DFT results

ordered Cd₀.₅Zn₀.₅SnO₃ [R3], shear strain of +2.25% between the [11̄00] and [0001] directions | HSE06@PBE | calculated lowest direct bandgap 3.041 eV
wurtzite GaP | DFT-PBE | calculated lowest direct bandgap 1.276 eV [experiment: GaP (P63mc): band gap = 2.19 eV (nanostructure, film, 10 K, photoluminescence excitation)]
Li8TiGeO8 [Amm2], on the lattice of Li8SiGeO8 | PBEsol0 | calculated energy gap 7.10 eV
lithium beryllium arsenide (LiBeAs) [P4/nmm], +1% uniaxial deformation along [100] | WC | harmonic mean of the directional hole effective masses 0.282 m_e | E_strained − E_unstrained 0.677 meV/atom | axial stress under uniaxial loading (tensile positive) 1.483 GPa
CsSnI₂Br [P4/mmm], +1.6% equibiaxial strain in (001) | revPBE | cell volume per atom 50.5 Å³/atom
scandium oxide (Sc₂O₃) [C2/m], same cell size and shape as In₂O₃ | DFT-PBEsol | average nearest-neighbor distance 2.077 Å | avg. 1NN shell distance (Sc site) 2.153 Å
Li-In-Pt-Sn compound LiInPtSn [F4̄3m] | DFT-r2SCAN | cell volume per atom 18.1 Å³/atom
Ge₂BiSb₃Te₈ [Cm] | rev-vdW-DF2 | formation enthalpy -0.13 eV per atom
LaLuTa2O8 [P2], on the lattice of YLuTa2O8 | DFT-PBEsol | CBM effective mass 1.70 m_e
ordered K₀.₅Li₀.₅NbO₃ [R32] | DFT-PBEsol | formation enthalpy -2.59 eV per atom
lithium niobium oxide (LiNbO₃) [C2/m] | DFT-PBEsol | harmonic mean of the directional hole effective masses 1.472 m_e
wurtzite Si₀.₅Ge₀.₅ [P6₃mc] | DFT-r2SCAN (remark: doubtful: it includes the strain energy of another functional's geometry) | total-energy difference E − E_Pm 20.03 meV/atom
InGa4As5 [I-4m2], -3% biaxial strain in the (110) plane, other dimensions held | DFT-PBEsol | CBM effective mass 0.04 m_e
Na₃BrI₂ [P3̄m1], +2% equibiaxial strain in (0001) | PBE0@PBE | calculated lowest direct bandgap 5.068 eV
TiPt₃SSe₇ [Pm], +2.4% uniaxial deformation along [010] | PBE+D3(BJ) | calculated energy gap 0.00 eV
vanadium cobalt silicide (VCoSi) [Pnma], shear strain of +1.12% between the [001] and [010] directions | DFT-PBEsol | average nearest-neighbor distance 2.304 Å | shortest Co–neighbor distance in the first coordination shell 2.215 Å | maximum first-shell bond length around cobalt 2.256 Å
titanium niobium nitride (Ti₅NbN₆) [C2/m] | CHGNet 0.3.0 (machine-learned potential) | cell volume per atom 9.8 Å³/atom
A15 V3Ga [Pm-3n], +3.6% shear strain between [001] and [110] | DFT-PBE | density of electronic states g(E) within roughly 0.2 eV on either side of the Fermi level 1.770 states/eV per atom | DOS spin polarization near EF -3.38 % | largest single-site spin moment (m_max) 0.148 Bohr magnetons | E_strained − E_unstrained 0.769 meV/atom | shear stress component 0.517 GPa
Cd₂InSbO₂ [I4/mmm] | DFT (LDA) | density of electronic states g(E) within roughly 0.2 eV on either side of the Fermi level 0.145 states/eV per atom
silver scandium aluminum oxide (Ag₂ScAlO₄) [P3̄m1] | revPBE | c13 61.53 GPa | c33 351.9 GPa | c44 12.62 GPa | Poisson's ratio (Hill) 0.352
As₂Te₃, 2D sheet, uniaxial strain εxx = +0.75%, x ∥ shortest lattice vector | DFT-HSE06 | calculated energy gap 0.99 eV
indium chloride (InCl) [Cmcm] | PET-OMAD-S (machine-learned potential) | cell volume per atom 27.7 Å³/atom [experiment: InCl (P213): volume = 29.56 Å³/atom (diffraction)]
Mn-Fe-Pd-Ni compound Mn₂Fe₂PdNi₃ [Pmmm], +1.5% uniaxial deformation along [010] | DFT-PBE | net magnetic moment μ 1.86 μ_B/atom
Mg3Se2Te [P-3m1] | DFT-PBEsol | Voigt–Reuss–Hill shear modulus 39.51 GPa | E_Hill 97.03 GPa | c11 111.3 GPa | c12 32.86 GPa | c13 34.27 GPa